DFT results

DD-RSH-CAM with spin-orbit coupling gives Mg2ZnP2 (space group P3m1) a theoretical VBM–CBM gap of 1.74 eV.
Experiment gives Hg3Tl2Se4 (C2/c) an optical gap of 1.57 eV (at an unstated temperature). HSE06 gives orthorhombic Hg3Tl2Se4 (space group Pnna) a theoretical VBM–CBM gap of 1.10 eV.
PBE gives cubic IrNiBa2O6 (space group Fm-3m) a theoretical VBM–CBM gap of 0.09 eV.
PBE predicts that Pr3BiTe3 (space group R3c) (remark: 4f levels left out) has a theoretical VBM–CBM gap of 0.32 eV.